DFT results

With DFT (PBEsol), we obtain for nickel replacing cobalt (next to 4 Si) in Co4Y2Si3P (#99) (1 in 16) a density of states within about 0.4 eV of the Fermi energy of 0.667 states/eV per atom, a near-E_F spin polarization of 5.77 % and a max. atomic spin moment m_s of 0.280 μ_B. With optB86b-vdW, we obtain for neutral titanium on the zirconium site (next to 1 Ge and 4 Si) in Ti2Zr2GeSi (#99) (24-atom cell) a density of states within about 0.4 eV of the Fermi energy of 0.867 states/eV per atom. Calculations on Cr2Sc2CSi2 (#12) with DFT (PBEsol) yield a density of states within about 0.4 eV of the Fermi energy of 0.442 states/eV per atom. With MACE-MPA-0 (machine-learned potential), we obtain for MnSn4TeSe4 (I4/m) a modulus of rigidity (Hill average) of 10.91 GPa, a VRH-averaged elastic modulus E of 29.76 GPa, a highest phonon frequency at q = 0 for the cell used in the calculation of 137.6 1/cm, an energy relative to the composition-weighted average of MnSn4Te5 and MnSn4Se5 in their I4 forms of 6.448 meV atom⁻¹ and an isotropic Poisson ratio (VRH) of 0.364. Calculations on the (11-20) surface of TaMo2CN2 (P-6m2) (7.2 Å film) with HISS yield a computed E_g of 0.0 eV. With DFT (r2SCAN), we obtain for platinum replacing nickel (11-fold site) in Ni5Si2 (#10) (1 in 20) a cell parameter a of 5.703 Å, a lattice constant b of 4.880 Å, a cell parameter along the c axis of 6.270 Å, a doped-site bond distance d_avg, averaged over the 11 nearest neighbours of 2.594 Å and a ΔV/V (per-atom volumes) of 1.822 %. With DFT (r2SCAN), we obtain for a Cu3PtCo3(11-20) slab (#160) (6.4 Å film) a total magnetic moment per atom of 0.9 μB per atom. Calculations on Co3PtNi2 (C2/m) with DFT (r2SCAN) yield a ΔE_f of 0.0 eV/atom. With DFT (r2SCAN), we obtain for a Ni2PtMo(100) slab (#139) (3.7 Å film) a workfunction of 5.1 eV. With hybrid DFT (HSE06), we obtain for the (10-11) surface of Ba2SeH2 (P-3m1) (13.9 Å film) an electron affinity of 0.7 eV. Calculations on SnCo2Ti (#123) with DFT (PBEsol) yield a volume of 14 Å³/atom. Measurements on SnCo2Ti (Fm-3m) find a volume of 13.91 Å³/atom (diffraction). With hybrid DFT (HSE06), we obtain for a ZnP2(100) slab (#33) (18.4 Å film) a computed E_g of 2.1 eV. Experiment gives bulk ZnP2 (black modification (type 2)) a band gap of 1.6 eV (single crystal, 2 K, from C exciton series, E parallel to c). With mBEEF, we obtain for Ca substituting for Mg in Rb2MgMnF6 (Fm-3m) (1 in 4) (remark: doubtful: it includes the strain energy of another functional's geometry) a substitutional energy of -0.8 eV. With PET-MAD-S 1.6 (machine-learned potential), we obtain for Rh5Ti4Sc (#123) a wavenumber of the lowest-lying optical phonon at the Brillouin zone centre (negative if imaginary) of 46.56 1/cm. With DFT (PBEsol), we obtain for Sn2Ga3CuCa3 (#189) a density of states within about 0.4 eV of the Fermi energy of 0.331 states/eV per atom. Calculations on MoV2O6 (#136) with PET-OMat-S (machine-learned potential) (remark: doubtful: it relaxed to a cell whose proportions differ from the given one's by over 8%) yield a volume of 11 Å³/atom. With SOGGA, we obtain for an AlZr4C2Sb(11-20) slab (#187) (5.0 Å film) a workfunction of 3.6 eV. With DFT (r2SCAN), we obtain for a Pd2PtFe3(110) slab (#47) (4.3 Å film) a workfunction of 4.7 eV. With HISS, we obtain for a 2D slab of SnVS4 (#13) (2 layers) a computed E_g of 1.6 eV. With HISS, we obtain for an Y4N3(11-20) slab (#166) (8.6 Å film) a density of states within about 0.2 eV of the Fermi energy of 0.522 states/eV per atom. With MACE-MPA-0 (machine-learned potential), we obtain for InLa3Ge (#69) a ΔE_f of -0.6 eV/atom. With PBE0, we obtain for cadmium replacing indium in In2AsBi (#122) (1 in 16) (remark: doubtful) a total magnetization of the cell of 1 μ_B. Calculations on Sn substituting for Pd in SrZrPdTe3 (P21/m) (1 in 4) with DFT (PBEsol) yield a substitutional energy of 1.4 eV. Calculations on a (010) film of LiFePb2O6 (about 8 Å thick (on the ordered crystal's own axes)) with hybrid DFT (HSE06) (remark: not the ground state) yield an ionization potential (IP) of 5.6 eV. With hybrid DFT (HSE06), we obtain for an InNa5O4(010) slab (#59) (15.2 Å film) a computed E_g of 2.7 eV. Calculations on In substituting for Mg in MgPt2Al (I4/mmm) (1 in 8) with r2SCAN+SOC yield a density of states within about 0.4 eV of the Fermi energy of 0.313 states/eV per atom. With hybrid DFT (HSE06), we obtain for Zn3Sr (#166) a computed E_g of 0.0 eV. Calculations on the neutral tellurium vacancy in Ga2BaSe2Te2 (#66) (42-atom cell) with hybrid DFT (HSE06) yield a computed largest spacing between adjacent energy levels near the Fermi level of 1.817 eV and a computed ε(lowest unoccupied) − ε(highest occupied) of 1.817 eV. With MS1, we obtain for the (100) surface of IrRhNi2 (I-4m2) (7.2 Å film) a density of states within about 0.2 eV of the Fermi energy of 1.444 states/eV per atom. Calculations on Mo6W5Ta (#71) with r2SCAN+SOC (remark: doubtful: it includes the strain energy of another functional's geometry) yield a ΔE_f of -0.1 eV/atom. Calculations on Pd5InSe (P4/mmm) with PBEsol+DMFT yield a computed E_g of 0.0 eV. With DFT (PBEsol), we obtain for a Na3BrI2(100) slab (#71) (11.0 Å film) an electron affinity of 2.4 eV.